Cd5Te4S (R3m) by hybrid DFT (HSE06) => calculated band gap 1.13 eV
Sm3TmO6 (Ia-3) by r2SCAN+rVV10 (remark: 4f moments left out) => net spin moment 0.00 μ_B/atom
SbTe3 (P4/mmm) by r2SCAN+rVV10 => E_f 0.04 eV per atom
(110)-oriented Ca8Ta11SbO38 surface (P2) by DFT (r2SCAN) => specific surface energy 1.06 J/m²
Mn4FeGe3 (P-31m) by DFT (r2SCAN) => crystal density 7.39 g/cc, energy relative to the most stable decomposition products -6 meV/atom, cohesive energy of the solid 3.83 eV per atom, electronic density of states at the Fermi level N(E_F) 0.38 per eV per atom
(100)-oriented cubic spinel ZnGa2O4 surface by r2SCAN+rVV10 => EA (semi-local DFT) 3.65 eV, E_vac − E_VBM (semilocal DFT) 6.85 eV
smithite (AgAsS2) by hybrid DFT (HSE06) => calculated smallest direct band-gap energy E_g,dir 2.39 eV, calculated band gap with SOC 2.28 eV [measured: band gap 1.95 eV (powder, diffuse reflectance absorption edge)]
(101)-oriented AgBi2F12 surface (P-1) by r2SCAN+D4 => specific surface energy 0.18 J/m²